Computed values

MACE-MPA-0 (machine-learned potential) predicts that Nb6PtAu (Pm-3) (-1.6% biaxial strain in the (001) plane) has an energy relative to the unstrained structure of 10.39 meV/atom and a direction-averaged in-plane stress σip (positive for tension) of -6.146 GPa.

PBE gives PbSi3C2Ge2 (Pm) (-1% uniaxial strain along [001]) an atomic volume of 17 Å³/atom.

PBEsol predicts that rutile ZnF2 (P42/mnm) (-3% uniaxial strain along [001]) has a CBM effective mass of 0.43 m_e.

optB88-vdW predicts that cubic perovskite YAlO3 has a lowest zone-center optical phonon frequency (negative if imaginary) of -59.81 cm⁻¹.

PBE gives PdSn4 (Ccce) (-1.5% uniaxial strain along [001]) an average DOS within approximately ±0.2 eV of the Fermi level of 0.361 states/eV per atom, an energy relative to the unstrained structure of 1.180 meV/atom and a σ (uniaxial, tension positive) of -0.592 GPa.

PW91 gives Hf3Si3P8 (Imm2) an average DOS within approximately ±0.4 eV of the Fermi level of 0.340 states/eV per atom.

PBE gives ordered Hf0.75Zr0.25SiS (I4mm) (+0.8% biaxial strain in the (100) plane) a direction-averaged in-plane stress σip (positive for tension) of 2.177 GPa.

optB88-vdW predicts that CrVS4 (P2/m) has an average DOS within approximately ±0.4 eV of the Fermi level of 0.520 states/eV per atom and a maximum spin magnetic moment on a single atom of 1.889 μB.

LDA+U predicts that CaPbZrTiO6 (Amm2) (remark: doubtful) has a directional harmonic mean hole mass ⟨1/mh*⟩⁻¹ of 5.148 m_e.

RPBE predicts that Al3PAs2 (P3m1) has a calculated energy gap of 1.5 eV.

Vashishta (force field) gives 3C-SiC (+0.75% uniaxial strain along [110]) an atomic volume of 10 Å³/atom. Measurements on unstrained SiC (F-43m) find a volume of 10.35 Å³/atom (diffraction).

PET-OMat-S (machine-learned potential) gives ordered Sn0.5Si1.5GeC (Cm) a ΘD (elastic) of 497.1 K.